Computed values

At the EV93 level, Na$_2$H$_4$InO$_4$Cl (P4/nmm) shows an electron effective mass of 0.52 m_e.
At the r²SCAN level, zinc-blende CdSe (F-43m) (+1.5% uniaxial strain along [111]) shows an electron effective mass of 0.09 m_e. Measurements on CdSe (F-43m) find an electron mass of 0.119 m_e (film, doped, 10.5 nm, 4.2 K, cyclotron resonance).